When V6Mn2Co4C (space group Fd-3m) is calculated with GGA-PBE, the largest spin moment on one atom is 0.980 μB.
When hexagonal Sc₅Sn₃ (space group P6₃/mcm) is calculated with GGA-PBEsol, the density is 5.332 g/cm³, the mean distance to the nearest neighbour is 2.897 Å, the lattice constant a is 8.343 Å, the lattice constant c is 6.002 Å and the mean distance from the Sc site to its first shell of neighbours is 3.286 Å. As measured, it has a = 8.35, c = 6.055 Å (diffraction).
When Fe2AsSb (space group Amm2) is calculated with GGA-PBEsol, the density of states within about 0.4 eV of the Fermi level is 0.960 states/eV per atom, the spin polarisation near the Fermi level is -38.30 % and the largest spin moment on one atom is 1.163 μB.
When tetragonal LaIrP (space group I4₁md) ((110) plane strained biaxially by -0.75%) is calculated with PET-OMAD-S (machine-learned potential), the volume is 20 Å³ per atom.
We ran GW (G₀W₀@PBE) on B1 magnesia (-1.5% [110] uniaxial strain) and found that its calculated band gap is 7.0 eV. Measurements on unstrained MgO (magnesia, Fm-3m) find a band gap of 7.8 eV.
We ran optB86b-vdW on cubic Cr₂CoTl (space group Fm-3m) and found that its energy of formation is 0.7 eV per atom.
When WReO6 (space group P4/mmm) (+1.5% biaxial strain in the (110) plane) is calculated with PET-MAD-S 1.6 (machine-learned potential), the energy relative to the unstrained cell is 7.822 meV/atom and the mean in-plane stress, positive in tension is 6.105 GPa.
We ran GGA-PBEsol on rhombohedral Al₂AsSb (space group R3m) and found that its lowest optical phonon at the zone centre (negative if imaginary) is 42.24 cm⁻¹.
We ran r²SCAN on orthorhombic Sr₄Ga₂PN (space group Amm2) and found that its density of states within about 0.2 eV of the Fermi level is 0.416 states/eV per atom.
We ran MACE-MPA-0 (machine-learned potential) on cubic Li₃Zn (space group Fm-3m) and found that its volume is 17 Å³ per atom.
We ran HSE06@PBE on monoclinic lithium carbonate ((100) plane strained biaxially by -2.25%) and found that its calculated band gap is 7.2 eV. In the lab, unstrained Li2CO3 (C2/c) shows an optical gap of 7.5 eV (roughly, between 7.1 and 7.6 eV by the onset's assumed shape, at 295 K, by reflection electron energy loss spectroscopy).
We ran vdW-DF-cx on hexagonal silicon dioxide (SiO₂) (space group P6₂22) (under an applied pressure of 6 GPa) (remark: doubtful: it includes the strain energy of another functional's geometry) and found that its enthalpy relative to the I4/mmm structure is -228.5 meV/atom.
We ran GGA-PBEsol on Mg2CdBeS4 (space group Cm) and found that its calculated band gap is 2.5 eV.
We ran rev-vdW-DF2 on hexagonal PbInNH₂ (space group P-6m2) and found that its energy of formation is 0.6 eV per atom.
We ran GGA-PBE on rhombohedral Ta₄Nb₃C₇ (space group R-3m) and found that its energy of formation is -0.6 eV per atom.
When orthorhombic ScFe₂Al₁₀ (space group Cmcm) is calculated with GGA-PBE, the largest spin moment on one atom is 0.000 μB.